Simulation summary

β-ZnP2; PBE+D3 (remark: doubtful); directionally averaged hole effective mass (harmonic mean): 0.394 m_e; vs experiment: hole mass 4.27 m_e (along a, exciton reflectivity and transmission spectra)
Al3P2As (space group I-4m2); DFT (PBEsol); directionally averaged hole effective mass (harmonic mean): 0.305 m_e; arithmetic mean of the Voigt and Reuss shear moduli: 43.58 GPa; VRH Young's modulus: 111.0 GPa; second-order elastic constant C11: 149.0 GPa; second-order elastic constant C12: 34.80 GPa
ZnSc2GeO6 (space group P-6m2); r2SCAN meta-GGA; directionally averaged hole effective mass (harmonic mean): 1.073 m_e
SnGeO3 (space group #12), (001) plane strained biaxially by +0.75%; rev-vdW-DF2; directionally averaged hole effective mass (harmonic mean): 0.511 m_e; elastic strain energy: 0.623 meV atom⁻¹; half-trace of the in-plane stress tensor (compression negative): 1.217 GPa
InGa2AlO6 (space group #146); r2SCAN meta-GGA (remark: doubtful); directionally averaged hole effective mass (harmonic mean): 1.613 m_e
ScCu2GaO4 (space group #12); DFT (PBEsol) (remark: doubtful); directionally averaged hole effective mass (harmonic mean): 4.073 m_e
Tl3AsS3 (space group #160), [0001]–[11-20] shear strain: +2.25%; DFT (PBEsol); directionally averaged hole effective mass (harmonic mean): 0.376 m_e; elastic strain energy: 0.288 meV atom⁻¹; shear stress component: 0.157 GPa
MgZn4O5 (space group I-4m2), +2% biaxial strain in the (110) plane; DFT (PBEsol); directionally averaged hole effective mass (harmonic mean): 0.534 m_e; elastic strain energy: 2.642 meV atom⁻¹; half-trace of the in-plane stress tensor (compression negative): 1.777 GPa
KCaBr2I (space group #51); DFT (PBE) (remark: doubtful); directionally averaged hole effective mass (harmonic mean): 1.051 m_e
Cd2ZnCl6 (space group #164), uniaxial strain ∥ [11-20]: +3%; r²SCAN+D3(BJ) (remark: doubtful); directionally averaged hole effective mass (harmonic mean): 1.376 m_e
YSc2In2N5 (space group #71), (001) plane strained biaxially by +1.6%; rev-vdW-DF2 (remark: doubtful); directionally averaged hole effective mass (harmonic mean): 0.257 m_e
Zn3TeO6 (space group #146), (0001) plane strained biaxially by -3.6%; DFT (PBEsol) (remark: doubtful); directionally averaged hole effective mass (harmonic mean): 1.688 m_e; elastic strain energy: 31.59 meV atom⁻¹
V2Mo2O11 (space group #166), uniaxial strain ∥ [0001]: -1.5%; r²SCAN+D3(BJ)-ATM (remark: doubtful); directionally averaged hole effective mass (harmonic mean): 2.080 m_e
GeSi5N8 (space group #82); r2SCAN meta-GGA (remark: doubtful); directionally averaged hole effective mass (harmonic mean): 1.320 m_e
Al2PAs (space group #8); rSCAN; directionally averaged hole effective mass (harmonic mean): 0.349 m_e
brizziite (NaSbO3), (0001) plane strained biaxially by -0.5%; r2SCAN meta-GGA (remark: doubtful); directionally averaged hole effective mass (harmonic mean): 4.257 m_e
β-Mg3As2 (space group #164); PBE+D3(BJ); directionally averaged hole effective mass (harmonic mean): 0.158 m_e
Pb2ZrHfO6 (space group Pmm2); DFT (PBE) (remark: doubtful); directionally averaged hole effective mass (harmonic mean): 0.559 m_e
Zn4SSe2Te (space group #38); PBE+D3(BJ); directionally averaged hole effective mass (harmonic mean): 0.240 m_e
H2ZrTeO6 (space group #148), P = 16 GPa; DFT (PBE) (remark: doubtful); directionally averaged hole effective mass (harmonic mean): 1.089 m_e
Na2TaSbO6 (space group #148); r2SCAN meta-GGA; directionally averaged hole effective mass (harmonic mean): 2.598 m_e
K2MgHfO4 (space group C2/m); DFT (PBEsol) (remark: doubtful); directionally averaged hole effective mass (harmonic mean): 2.012 m_e
Pb3SSeTe (space group #107); DFT-LDA (remark: doubtful: the gap is so narrow that the bands may be inverted); directionally averaged hole effective mass (harmonic mean): 0.130 m_e
KLaHf2O6 (space group #38); rVV10+U; directionally averaged hole effective mass (harmonic mean): 1.405 m_e